[PBEsol] orthorhombic C4 Nb1 Ti1 W2 (Pmm2): calculated density = 10.88 g/cc, ⟨dNN⟩ = 2.177 Å, unit-cell parameter a = 2.947 Å, length of lattice vector b = 5.615 Å, unit-cell edge length c = 5.131 Å, ⟨d⟩ from the Ti site to its 6 NNs = 2.234 Å
[rev-vdW-DF2] orthorhombic Cr1 Mo1 O6 (Amm2): calculated density = 4.159 g/cc, ⟨dNN⟩ = 1.748 Å, unit-cell parameter a = 3.626 Å, length of lattice vector b = 3.654 Å, unit-cell edge length c = 14.70 Å, ⟨d⟩ from the Cr site to its 5 NNs = 1.800 Å
[PBE] tetragonal Ba1 O6 Sr1 Zr2 (P4/mmm): calculated density = 5.620 g/cc, ⟨dNN⟩ = 2.267 Å, unit-cell parameter a = 4.205 Å, unit-cell edge length c = 8.410 Å, ⟨d⟩ from the Zr site to its 6 NNs = 2.103 Å
[PBE] cubic K2SiF6, +0.8% [001] uniaxial strain: calculated density = 2.587 g/cc, ⟨dNN⟩ = 1.990 Å, minimum distance from Si to its nearest neighbors = 1.720 Å, maximum distance from Si to its first-shell neighbors = 1.722 Å, mean lateral strain ε_lat = -0.244 % [lab value: unstrained K2SiF6 (hieratite, Fm-3m): density = 2.668 g/cm³ (measured specific gravity)]
[r2SCAN] pyrochlore AgTaO3 (Fd-3m), (110) in-plane biaxial strain of +2.4%: calculated density = 7.676 g/cc, ⟨dNN⟩ = 2.113 Å, minimum distance from O to its nearest neighbors = 1.942 Å, maximum distance from O to its first-shell neighbors = 2.007 Å, (110) out-of-plane strain = -1.655 % [lab value: unstrained AgTaO3 (perovskite type): density = 9.244 g/cm³ (X-ray cell volume)]
[r²SCAN+D3(BJ)] tetragonal Au1 Cl1 (P42/ncm): calculated density = 7.893 g/cc, unit-cell parameter a = 4.264 Å, unit-cell edge length c = 10.76 Å [lab value: Au1 Cl1 (orthorhombic): density = 7.6 g/cm³ (298 K)]
[PBEsol] cubic H3 K1 Mn1 (Pm-3m), collinear AFM, moments changing sign from one (110) plane to the next: calculated density = 2.757 g/cc, ⟨dNN⟩ = 2.093 Å
[PBEsol] tetragonal S2 Sn1 (I4/m): calculated density = 3.813 g/cc, ⟨dNN⟩ = 2.529 Å, unit-cell parameter a = 13.09 Å, unit-cell edge length c = 3.716 Å, ⟨d⟩ from the S site to its 3 NNs = 2.560 Å [lab value: S2 Sn1 (α): density = 4.5 g/cm³]
[PBEsol] tetragonal Ge1 O2 Te1 Ti1 (I4mm): calculated density = 6.082 g/cc, ⟨dNN⟩ = 2.231 Å, unit-cell parameter a = 3.526 Å, unit-cell edge length c = 12.30 Å, ⟨d⟩ from the Ge site to its 4 NNs = 2.072 Å
[LDA] tetragonal Co12 Fe1 Mn3 (P4/mmm): calculated density = 9.861 g/cc, ⟨dNN⟩ = 2.389 Å, unit-cell parameter a = 3.393 Å, unit-cell edge length c = 13.57 Å, ⟨d⟩ from the Co site to its 12 NNs = 2.399 Å
[r²SCAN+rVV10] tetragonal Cd1 Mg1 O4 Pb2 (P4mm): calculated density = 8.011 g/cc, ⟨dNN⟩ = 2.178 Å, unit-cell parameter a = 3.998 Å, unit-cell edge length c = 7.976 Å, ⟨d⟩ from the Pb site to its 4 NNs = 2.333 Å
[rev-vdW-DF2] AlOCl (Pmmn): calculated density = 2.909 g/cc, ⟨dNN⟩ = 2.016 Å, unit-cell parameter a = 3.160 Å, length of lattice vector b = 3.635 Å, unit-cell edge length c = 7.796 Å, ⟨d⟩ from the Al site to its 2 NNs = 1.871 Å [lab value: density = 2.6 g/cm³ (powder, X-ray density, X-ray diffraction), a = 3.61, b = 3.62, c = 7.67 Å (diffraction, on the paper's own axes)]
[PBE] tetragonal Cd1 S4 Sc2 (I-4): calculated density = 2.849 g/cc, ⟨dNN⟩ = 2.471 Å, unit-cell parameter a = 5.794 Å, unit-cell edge length c = 11.48 Å, ⟨d⟩ from the Sc site to its 4 NNs = 2.455 Å
[PBEsol] cubic ordered Zr0.25Ti0.75N (Pm-3m), -2% [001] uniaxial strain: calculated density = 6.078 g/cc, ⟨dNN⟩ = 2.115 Å, minimum distance from Ti to its nearest neighbors = 2.115 Å, maximum distance from Ti to its first-shell neighbors = 2.167 Å, mean lateral strain ε_lat = 0.418 %
[r2SCAN] fcc Hf: calculated density = 13.30 g/cc, ⟨dNN⟩ = 3.159 Å, unit-cell parameter a = 4.468 Å, minimum Hf–neighbor distance d_min = 3.159 Å [lab value: Hf (hcp, P63/mmc): density = 13.29 g/cm³ (298 K)]
[r2SCAN] tetragonal Ba3 S9 Ti2 Zr1 (P4mm): calculated density = 4.170 g/cc, ⟨dNN⟩ = 2.589 Å, unit-cell parameter a = 4.895 Å, unit-cell edge length c = 14.75 Å, average first-shell bond length around the S site = 2.442 Å